Task: estimate the r2SCAN+rVV10 result for PtTaNbTe6 (space group Cm) (-3% biaxial strain in the (001) plane).
Answer: a-axis length 13.31 Å, b 3.478 Å, lattice constant c 11.25 Å, ρ 8.731 g/cm^3, average nearest-neighbor distance 2.707 Å and smallest first-neighbour distance of tellurium 2.615 Å

Task: estimate the r2SCAN result for Co6HfTaTiSi6 (space group Fmm2) (at 5 GPa).
Answer: a-axis length 5.106 Å, b 9.517 Å, lattice constant c 15.31 Å, ρ 8.296 g/cm^3, average nearest-neighbor distance 2.306 Å and smallest first-neighbour distance of cobalt 2.176 Å

Q: What does r2SCAN give for Ba3 Hf1 Mn1 O9 Ti1 (space group P3m1, no. 156)?
A: The a-axis length is 5.676 Å, the lattice constant c is 6.961 Å, the ρ is 7.160 g/cm^3 and the average nearest-neighbor distance is 2.134 Å.

Q: What does r2SCAN give for intermetallic Nb$_{4}$V$_{2}$Mo$_{3}$ (space group P$\bar{3}$m1, no. 164) ((0001) in-plane biaxial strain of -2%)?
A: The a-axis length is 4.437 Å, the lattice constant c is 8.443 Å, the ρ is 8.783 g/cm^3, the average nearest-neighbor distance is 2.711 Å, the smallest first-neighbour distance of niobium is 2.700 Å and the largest Nb–ligand distance in the first coordination shell is 2.874 Å.

Q: What does r2SCAN give for C1 Co1 Mn1 Si2 Y2 (space group Cm, no. 8) (uniaxially strained by -1% along [001])?
A: The a-axis length is 10.57 Å, the b is 3.934 Å, the lattice constant c is 6.683 Å, the ρ is 5.559 g/cm^3, the average nearest-neighbor distance is 2.145 Å and the smallest first-neighbour distance of cobalt is 1.825 Å.

Q: What does r2SCAN give for BaPdF$_{5}$ (barium palladium fluoride) (space group Immm, no. 71) ((001) in-plane biaxial strain of +0.5%)?
A: The a-axis length is 4.412 Å, the b is 6.748 Å, the lattice constant c is 8.926 Å, the ρ is 4.233 g/cm^3, the average nearest-neighbor distance is 2.068 Å and the smallest first-neighbour distance of barium is 2.527 Å.

Task: estimate the PBE+U result for K3MnZn2F9 (space group P63/mmc).
Answer: a-axis length 5.966 Å and lattice constant c 14.80 Å

Task: estimate the HSE06 result for Li10 P2 Se12 Si1 (space group P4$_{2}$mc, no. 105).
Answer: a-axis length 9.201 Å, lattice constant c 13.26 Å, ρ 3.274 g/cm^3, average nearest-neighbor distance 2.352 Å, smallest first-neighbour distance of phosphorus 2.191 Å and largest P–ligand distance in the first coordination shell 2.217 Å

Task: estimate the HSE06 result for Sr$_{3}$HfMn$_{2}$O$_{9}$ (strontium hafnium manganese oxide) (space group P$\bar{3}$m1, no. 164).
Answer: a-axis length 5.487 Å, lattice constant c 6.755 Å, ρ 6.554 g/cm^3 and average nearest-neighbor distance 2.056 Å

Q: What does PBEsol give for MnSe (manganese selenide) (space group R$\bar{3}$m, no. 166)?
A: The a-axis length is 3.751 Å, the lattice constant c is 9.151 Å, the ρ is 5.982 g/cm^3 and the average nearest-neighbor distance is 2.649 Å.
Measurements on MnSe (cubic, Fm-3m) find a density of 5.59 g/cm³ (288 K).

Q: What does HSE06 give for Zn4HgSeTe4 (space group P1) (+0.8% biaxial strain in the (001) plane)?
A: The a-axis length is 6.190 Å, the b is 7.560 Å, the lattice constant c is 7.479 Å, the ρ is 5.997 g/cm^3, the average nearest-neighbor distance is 2.599 Å and the smallest first-neighbour distance of tellurium is 2.653 Å.

Q: What does HSE06 give for CaNb2S6 (space group C2/m) (-2% uniaxial strain along [100])?
A: The a-axis length is 11.69 Å, the b is 4.628 Å, the lattice constant c is 8.834 Å, the ρ is 3.189 g/cm^3, the average nearest-neighbor distance is 2.352 Å and the smallest first-neighbour distance of niobium is 2.243 Å.

Task: estimate the r2SCAN result for CaMn$_{2}$O$_{5}$ (calcium manganese oxide) (space group Pmmn, no. 59) (uniaxially strained by +3% along [001]).
Answer: a-axis length 3.722 Å, b 11.55 Å, lattice constant c 3.912 Å, ρ 4.541 g/cm^3, average nearest-neighbor distance 1.884 Å and smallest first-neighbour distance of oxygen 1.748 Å

Task: estimate the r2SCAN+D3(BJ) result for C2H10N2O5 (space group P21212).
Answer: a-axis length 7.960 Å, b 10.29 Å, ρ 1.580 g/cm^3, average nearest-neighbor distance 1.097 Å, smallest first-neighbour distance of carbon 1.255 Å and largest C–ligand distance in the first coordination shell 1.257 Å
In experiments on it, a = 8.035, b = 10.309, c = 3.795 Å (diffraction, on the paper's own axes).

Task: estimate the r2SCAN result for NiAs-type BeTe (space group P6$_{3}$/mmc, no. 194) (at 5 gigapascals).
Answer: a-axis length 3.771 Å, lattice constant c 5.917 Å, ρ 6.226 g/cm^3, average nearest-neighbor distance 2.632 Å, smallest first-neighbour distance of tellurium 2.632 Å and largest Te–ligand distance in the first coordination shell 2.632 Å
Measurements on BeTe (F-43m) at ambient pressure find a density of 5.09 g/cm³.

Task: estimate the r2SCAN+D3(BJ) result for Al4 Ga4 Se7 Te1 (space group P3m1, no. 156) ((0001) in-plane biaxial strain of +0.75%).
Answer: a-axis length 3.817 Å, lattice constant c 32.51 Å, ρ 4.321 g/cm^3, average nearest-neighbor distance 2.471 Å, smallest first-neighbour distance of gallium 2.420 Å and largest Ga–ligand distance in the first coordination shell 2.594 Å

Q: What does r2SCAN give for Al4 As3 N1 (space group Amm2, no. 38)?
A: The a-axis length is 3.782 Å, the b is 7.602 Å, the lattice constant c is 10.66 Å, the ρ is 3.757 g/cm^3, the average nearest-neighbor distance is 2.188 Å and the smallest first-neighbour distance of aluminum is 1.972 Å.

Q: What does r2SCAN give for Mn2SeTe (space group Cm)?
A: The a-axis length is 7.384 Å, the b is 4.310 Å, the lattice constant c is 7.040 Å, the ρ is 4.691 g/cm^3, the average nearest-neighbor distance is 2.577 Å and the interaxial angle β in the conventional cell is 90.62 °.

Q: What does r2SCAN give for HfScCu2Si2 (space group P21/m)?
A: The a-axis length is 6.477 Å, the b is 3.926 Å, the lattice constant c is 7.201 Å, the ρ is 7.378 g/cm^3, the average nearest-neighbor distance is 2.497 Å and the interaxial angle β in the conventional cell is 90.47 °.

Q: What does r2SCAN give for TcCuF$_{6}$ (technetium copper fluoride) (space group R$\bar{3}$, no. 148) ((0001) in-plane biaxial strain of -1.5%)?
A: The a-axis length is 4.844 Å, the lattice constant c is 14.08 Å, the ρ is 4.794 g/cm^3, the average nearest-neighbor distance is 1.929 Å, the smallest first-neighbour distance of fluorine is 1.913 Å and the largest F–ligand distance in the first coordination shell is 2.039 Å.

Q: What does r2SCAN+D3(BJ) give for As4 Te3 (space group R$\bar{3}$m, no. 166) (uniaxially strained by -3% along [0001])?
A: The a-axis length is 3.990 Å, the lattice constant c is 77.09 Å, the ρ is 6.397 g/cm^3, the average nearest-neighbor distance is 2.768 Å, the smallest first-neighbour distance of arsenic is 2.600 Å and the largest As–ligand distance in the first coordination shell is 2.958 Å.

Q: What does PBEsol give for intermetallic Co$_{2}$Ru$_{4}$Ni$_{6}$Cu$_{3}$ (space group C2/m, no. 12) (uniaxially strained by -1.5% along [010])?
A: The a-axis length is 4.445 Å, the b is 7.552 Å, the lattice constant c is 10.18 Å, the ρ is 10.36 g/cm^3, the average nearest-neighbor distance is 2.490 Å and the smallest first-neighbour distance of cobalt is 2.496 Å.

Q: What does HSE06 give for As1 In3 S3 (space group Cm, no. 8) ((010) in-plane biaxial strain of -2.25%)?
A: The a-axis length is 13.50 Å, the b is 4.118 Å, the lattice constant c is 6.997 Å, the ρ is 4.470 g/cm^3, the average nearest-neighbor distance is 2.458 Å and the smallest first-neighbour distance of arsenic is 2.572 Å.

Q: What does HSE06 give for Ga2SeTe2 (space group Imm2) (+1.5% uniaxial strain along [100])?
A: The a-axis length is 4.210 Å, the b is 12.21 Å, the lattice constant c is 5.957 Å, the ρ is 5.137 g/cm^3, the average nearest-neighbor distance is 2.473 Å and the smallest first-neighbour distance of tellurium is 2.648 Å.